With PBEsol, we obtain for hexagonal TaRhCo [P6_3/mmc] (remark: without LO-TO splitting) a highest Γ-point phonon frequency of 265 cm^-1. Calculations on monoclinic Al2GaB2P5 [Cm] (+3% uniaxial deformation along [010]) with PBEsol (remark: without LO-TO splitting) yield a highest Γ-point phonon frequency of 687 cm^-1. Calculations on hexagonal chromium(III) nitride [P6_3mc] (using the MoN cell parameters) with r2SCAN (remark: doubtful; without LO-TO splitting) yield a highest Γ-point phonon frequency of 602 cm^-1. Experimentally, CrN (Fm-3m) has a highest zone-centre phonon of 403 cm⁻¹ (film, 300 K, far-infrared ellipsometry). With PBEsol, we obtain for rhombohedral Nb3C2 [R3m] (remark: without LO-TO splitting) a highest Γ-point phonon frequency of 653 cm^-1. Calculations on tetragonal lanthanum oxytelluride [I4/mmm] with PBEsol (remark: without LO-TO splitting) yield a highest Γ-point phonon frequency of 420 cm^-1. With HSE12, we obtain for monoclinic GaAlS2Se [Cm] (under biaxial strain of +1% in the (100) plane, other dimensions fixed) (remark: without LO-TO splitting) a highest Γ-point phonon frequency of 503 cm^-1. Calculations on rhombohedral Sr2BiSbO6 [R-3] (at a pressure of 2 GPa) with PBEsol (remark: without LO-TO splitting) yield a highest Γ-point phonon frequency of 669 cm^-1. Calculations on Zr2MoPd [P4/mmm] (on the lattice of Ta2MoPd) with HSE06 (remark: without LO-TO splitting) yield a highest Γ-point phonon frequency of 274 cm^-1. With PET-OMat-S (machine-learned potential), we obtain for rhombohedral silver indium ditelluride [R3m] (remark: without LO-TO splitting) a highest Γ-point phonon frequency of 169 cm^-1. Experiment gives AgInTe2 (I-42d) a highest zone-centre phonon of 168 cm⁻¹ (far-infrared reflectivity). Calculations on Cd5STe4 [R3m] with r2SCAN (remark: without LO-TO splitting) yield a highest Γ-point phonon frequency of 267 cm^-1. With r2SCAN, we obtain for monoclinic calcium zirconium hexafluoride [C2/m] (using the CaTiF6 cell parameters) (remark: without LO-TO splitting) a highest Γ-point phonon frequency of 635 cm^-1. Experimentally, unstrained CaZrF6 (Fm-3m) has a highest zone-centre phonon of 637 cm⁻¹ (powder, 295 K, micro-Raman). With PBEsol, we obtain for monoclinic lead niobate [C2/m] (-3% biaxial strain parallel to (001)) (remark: without LO-TO splitting) a highest Γ-point phonon frequency of 822 cm^-1.